ordered Hf₀.₅Ti₀.₅Ni (#11) was studied in r²SCAN+rVV10, where its cell volume per atom equals 14.6 A^3/atom. the NiAu₂In (100) surface (#139) (8.1 Å slab) was studied in HISS, where its calculated VBM–CBM gap equals 0.00 eV. Within r²SCAN+SOC, In₂Au₂Sn (#164) is found to have an electronic density of states near the Fermi level (within about 0.4 eV) of 0.407 states/eV per atom. the Ti₄AuInC₂ (112̄0) surface (#187) (7.7 Å slab) was studied in HSE06 (remark: doubtful: it includes the strain energy of another functional's geometry), where its surface formation energy equals 2.24 J/m2. The (10-11) surface of AuAg4 (R-3m) (9.9 Å film) was studied in vdW-DF-C09, where its electronic density of states near the Fermi level (within about 0.2 eV) equals 0.254 states/eV per atom. Within PBEsol, a (110)-oriented film of Sc₂ZrZn (~9 Å thick, indexed on the ordered crystal's axes, outermost Sc replaced by Al) is found to have a workfunction of 3.76 eV. Within RS-DDH, the neutral Te self-interstitial in ordered ZnSe₀.₂₅Te₀.₇₅ (#215) (32-atom host supercell) is found to have a calculated largest energy gap near the Fermi level of 1.927 eV and a calculated HOMO-LUMO gap of 1.927 eV. Within r2SCAN, the PrCu₂Ge₂ (100) surface (#139) (4.1 Å slab) is found to have a total magnetic moment per atom of 0.48 μ_B/atom. Within PET-OMat-S (machine-learned potential), CuAgAl₂S₂Te₂ (#1) is found to have a cell volume per atom of 24.4 A^3/atom. Within PBEsol, a Ge-on-Co substitution in a sheet of CoAlCl₆ (1/4 substitution) (remark: doubtful) is found to have an electron affinity (EA) of 5.75 eV. Ba₃In₅ (#194) was studied in r²SCAN+SOC, where its electronic density of states near the Fermi level (within about 0.4 eV) equals 0.481 states/eV per atom. CoPdNi (#12) was studied in PET-OMat-S (machine-learned potential), where its lowest Γ-point phonon frequency excluding acoustic modes (imaginary reported as negative) equals 114.8 cm^-1. the CaMgF₄ (001) surface (#15) (7.8 Å slab) was studied in LDA (remark: doubtful: it includes the strain energy of another functional's geometry), where its surface formation energy equals 0.85 J/m2. Within LDA, HfZrTi₂S₄Se₄ (#12) (remark: doubtful: it includes the strain energy of another functional's geometry) is found to have a formation energy per atom of -1.46 eV/atom. A neutral S vacancy (site 2 of 3) in Ga7AlSe5S3 (P3m1) (48-atom cell, from the pure elements) was studied in HSE06+D3(BJ) (remark: doubtful: it includes the strain energy of another functional's geometry), where its defect formation enthalpy ΔHf equals 3.92 eV. As measured, GaTe (C2/m) has a band gap of 1.67 eV (nanostructure, 4 layers, room-temperature photoluminescence peak). Within PBE0@PBE, an atomically thin sheet of monoclinic GaTe (#12) (2L) is found to have a calculated VBM–CBM gap of 2.61 eV. the BaLaBi (100) surface (#139) (7.4 Å slab) was studied in HSE06 (remark: doubtful: it includes the strain energy of another functional's geometry), where its surface formation energy equals 0.59 J/m2. A Fe-on-Mn substitution in MnSe (#119) (1/16 substitution) was studied in AM05, where its cell spin magnetic moment equals 1 Bohr magnetons and its max. atomic spin moment ms equals 4.114 Bohr magnetons. Within TM, Ag2Zn3Ga2 (C2/m) (remark: doubtful: it includes the strain energy of another functional's geometry) is found to have a formation energy per atom of 0.01 eV/atom. Within r2SCAN, a Fe-on-Cu substitution in a sheet of Cu₂CrS₄ (1/8 substitution) (remark: doubtful) is found to have an ionization potential (IP) of 5.62 eV. An In-on-Mg substitution (3-fold site) in Ba₆Mg₇ (#166) (1/14 substitution) was studied in PBEsol, where its electronic density of states near the Fermi level (within about 0.4 eV) equals 1.036 states/eV per atom. A Br-on-I substitution (3-fold site) in PtPbBi₆I₁₂ (#148) (1/24 substitution) was studied in HSE06+D3(BJ), where its calculated largest energy gap near the Fermi level equals 1.767 eV and its calculated HOMO-LUMO gap equals 1.767 eV. Within PBEsol, MgAgSn (#139) is found to have an electronic density of states near the Fermi level (within about 0.4 eV) of 0.370 states/eV per atom. Within HSE06+D3, a sheet of Sb2S3 (P21/c) (1 layer) is found to have an electron affinity (EA) of 3.24 eV. Within PBEsol, Y₄Sc₂O₉ (#14) is found to have a cell volume per atom of 14.1 A^3/atom. Within TM, the KNaPH (112̄0) surface (#156) (7.4 Å slab) is found to have a calculated VBM–CBM gap of 0.53 eV. The (100) surface of MnFe2Ni (I4/mmm) (5.2 Å film) was studied in HISS, where its electronic density of states near the Fermi level (within about 0.2 eV) equals 0.155 states/eV per atom, its spin polarisation near the Fermi level equals 52.83 % and its max. atomic spin moment ms equals 4.214 Bohr magnetons. HfGeSi₂O₈ (#71) was studied in HSE06, where its calculated largest energy gap near the Fermi level equals 4.482 eV and its calculated HOMO-LUMO gap equals 4.482 eV. Within LDA, HgZn₂S₃ (#156) is found to have an elastic constant C13 of 58.43 GPa, an elastic constant C33 of 141.3 GPa, an elastic constant C44 of 20.47 GPa, a Poisson's ratio νH in the Hill approximation of 0.364, an isotropic aggregate VP of 4.383 km s⁻¹ and a transverse sound velocity vt of the polycrystalline aggregate of 2.027 km s⁻¹. the HfCo₄Ge₆ (001) surface (#121) (12.8 Å slab) was studied in HSE06 (remark: doubtful: it includes the strain energy of another functional's geometry), where its surface formation energy equals 1.43 J/m2. Within MACE-MPA-0 (machine-learned potential), MgBeCd₄Zn₂Te₈ (#8) is found to have a G_VRH of 14.79 GPa, a Young's modulus (Voigt–Reuss–Hill average) of 39.37 GPa, a highest phonon frequency at q = 0 for the cell used in the calculation of 419.2 cm^-1, a mixing energy relative to MgCd₂ZnTe₄ and BeCd₂ZnTe₄ in the P3m1 structure of -3.487 meV/atom, a Poisson's ratio νH in the Hill approximation of 0.331 and an isotropic aggregate VP of 3.365 km s⁻¹. Ga substituting for Hg (site 2 of 2) in Hg3Zn2Te5 (C2) (1 in 9) was studied in LDA, where its calculated HOMO-LUMO gap equals 0.000 eV.